Compound; Space group; System; Method; Remark; Result; measured
wurtzite beryllium oxide; P63mc; under uniaxial strain of -0.8% in the [0001] direction; GGA-PBE; -; one-third of the trace of the high-frequency dielectric tensor 3.093; unstrained BeO (alpha, P63mc): electronic permittivity 3 (300 K, approximate)
lanthanum scandate; R-3c; cell parameters taken from LaAlO3; HSE; -; computed bandgap energy 6.22 eV; unstrained LaScO3 (Pnma): band gap 6.0 eV (onset of optical conductivity)
Fe6TeSe5; R3; at 4 GPa; r²SCAN; -; max. atomic spin moment ms 3.146 μ_B; -
Na3As-type Rb3As; P63/mmc; +2% biaxial strain in the (0001) plane; PBEsol+D3; doubtful; DOS within ~0.2 eV of EF 0.079 states/eV per atom; -